{"formula": "Li8GeO6", "sg": "R-3, rhombohedral", "case": "-0.8% equibiaxial strain in (0001)", "xc": "rigid-ion Morse (force field)", "mean atomic volume [A^3/atom]": 8.2, "measured": "unstrained Li8GeO6 (P63cm): volume 9.37 Å³/atom (diffraction)"}